HISS predicts that C2 Nb1 Ti1 W2 (Pm) (keeping the TiTa₂NbC₂ lattice) has a near-Fermi-level density of states (DOS, window half-width ≈ 0.2 eV) of 0.294 states/eV per atom.
Measurements on BN (hexagonal (layered), P63/mmc) find a smallest direct gap of 6.42 eV (film, 300 K, photocurrent excitation spectroscopy). HSE06 gives BN (F-43m) a theoretical E_g^dir of 10.65 eV.
HSE12s gives Sc2HfN3 (Immm) a near-Fermi-level density of states (DOS, window half-width ≈ 0.2 eV) of 0.154 states/eV per atom.
As measured, TiGe2 (Fddd) has a volume of 15.97 Å³/atom (diffraction). optB88-vdW gives C54 TiGe2 (Fddd) a cell volume per atom of 16.8 A^3/atom.
r2SCAN+D3(BJ) predicts that Cd1 Cl4 Cu2 (P4̄2m) (keeping the Cu₂ZnCl₄ lattice) (remark: doubtful) has a direction-averaged optical dielectric constant of 3.991 and a static refractive index n(0) averaged over directions of 1.998.
MACE-MPA-0 (machine-learned potential) predicts that Ag1 In2 P1 S2 (I4̄m2) has a lowest optical phonon frequency at Γ (imaginary shown as negative) of 44.35 1/cm.
r2SCAN+rVV10 gives Mn1 Na2 S4 Sn1 (I4̄) (+3% biaxial strain parallel to (001), zero out-of-plane strain) (remark: doubtful: it relaxed to a cell whose proportions differ from the given one's by over 8%) a net spin moment of 0.00 μB per atom.
LDA gives LaY2O4I (P4/mmm) a cell volume per atom of 17.9 A^3/atom.
r²SCAN gives cubic CsPbCl₃ (Pm3̄m) a theoretical E_g^dir of 2.456 eV.
Experiment gives unstrained Cu1 O1 (monoclinic (tenorite), C2/c) a highest zone-centre phonon of 625 cm⁻¹ (powder, 300 K, Raman spectroscopy). PBEsol predicts that Cu1 O1 (P4₂/mmc) (uniaxial strain ε = -0.8% along [100]) (remark: without LO-TO splitting) has a highest phonon wavenumber at q = 0 (without LO–TO splitting) of 542 1/cm.
PBEsol gives Au2 Ga1 Pb1 Zn1 (P3m1) a cell volume per atom of 21.3 A^3/atom.
MEAM (force field) predicts that Co7Al (Fm-3m) (+1.5% uniaxial strain along [001]) (remark: without LO-TO splitting) has a highest phonon wavenumber at q = 0 (without LO–TO splitting) of 312 1/cm.
LDA predicts that InGaTe3 (P21/m) (remark: without LO-TO splitting) has a highest phonon wavenumber at q = 0 (without LO–TO splitting) of 220 1/cm.
EAM (force field) predicts that AgCu2 (I4/mmm) (remark: doubtful: it relaxed to a cell whose proportions differ from the given one's by over 8%) has a cell volume per atom of 14.0 A^3/atom.
PET-OMat-S+D3(BJ) (machine-learned potential) predicts that Ag2 Bi2 Cs3 Rb1 (Pm) has a lowest optical phonon frequency at Γ (imaginary shown as negative) of 30.46 1/cm.
PET-OMat-S (machine-learned potential) predicts that TiAl3-type Pd₃In (7.5 GPa) (remark: without LO-TO splitting) has a highest phonon wavenumber at q = 0 (without LO–TO splitting) of 215 1/cm.
r²SCAN predicts that LaIrCo2 (C2/m) has a lowest optical phonon frequency at Γ (imaginary shown as negative) of 67.76 1/cm.
rVV10 predicts that ordered Sn₁.₅Ge₀.₅O₃ (R3) has a cell volume per atom of 16.5 A^3/atom.
PBEsol gives Ca3 Ge1 O8 Sr3 (C2/m) a cell volume per atom of 15.1 A^3/atom.
HSEsol gives As1 Ga1 In1 N1 (Pmn2₁) a cell volume per atom of 18.2 A^3/atom.
PBEsol+DMFT gives Al1 Nb2 Sc1 (P4/mmm) a maximum PM-phase persistent d-shell moment of 0.104 μB, an instantaneous d-shell moment (maximum over sites) of 1.754 μB and a m*/m_band of 1.093.
HISS predicts that As2 Ga4 P1 Sb1 (P4̄m2) has a theoretical E_g^dir of 1.572 eV and a harmonic average of the effective mass of holes over crystal directions of 0.170 mₑ.
HSE06 predicts that Mn2 Ta3 (R3̄m) has an E_f of 0.49 eV atom⁻¹.
HSE06 predicts that Mg2BC2 (I4/mmm) (remark: without LO-TO splitting) has a highest phonon wavenumber at q = 0 (without LO–TO splitting) of 1491 1/cm.